First-principles data

Compound	Space group	System	Method	Remark	Result	measured
Bi12TiO20	I23	-	DFT (PBEsol)	-	volume 15.8 Å³ per atom	volume 16.09 Å³/atom (293 K, diffraction)
orthorhombic ytterbium(II) chloride	Pbca	-	rVV10	-	formation energy -2.46 eV per atom	formation enthalpy -191.1 kcal/mol (298 K)
orthorhombic Sn2Hg3K2S8	Aea2	-	DFT-LDA	-	theoretical least direct gap 1.77 eV	-
corundum-type Ti2O3	R-3c	-	r2SCAN+rVV10	-	spin moment of Ti 0.00 μB	-
tetragonal mercurous chloride	I4/mmm	lattice parameters and atomic positions from r2SCAN+rVV10	LC-ωPBE	-	theoretical least direct gap 8.84 eV	-
cubic Ru4PrP12	Im-3	-	rVV10	-	formation energy -0.60 eV per atom	-
tetragonal lithium hydroxide	P4/nmm	lattice parameters and atomic positions from r2SCAN+rVV10	AFQMC	-	cohesive energy 3.93 eV per atom	cohesive energy 1111.1 kJ/mol, or 3.8387 eV per atom (standard enthalpy of atomisation at 298 K)
monoclinic lanthanum dititanate	-	based on the r2SCAN crystal structure	HSE06 hybrid DFT	-	theoretical band gap 4.49 eV	band gap 3.8 eV (monoclinic perovskite)
Ni2MnGa	Fm-3m	-	r2SCAN meta-GGA	-	cohesive energy 4.21 eV per atom	-
Rh2Si	Pnma	-	revPBE+D3	-	spin moment of Rh 0.00 μB	-
orthorhombic palladium diselenide	-	-	r2SCAN+rVV10, harmonic	without LO-TO splitting	highest zone-center phonon 266 cm⁻¹	highest zone-centre phonon 271.5 cm⁻¹ (orthorhombic puckered pentagonal layered, 300 K, Raman)
beta-lithium gallate	-	-	revPBE	-	static dielectric constant 7.5	static permittivity 8.5 (for longitudinal-wave transducer element)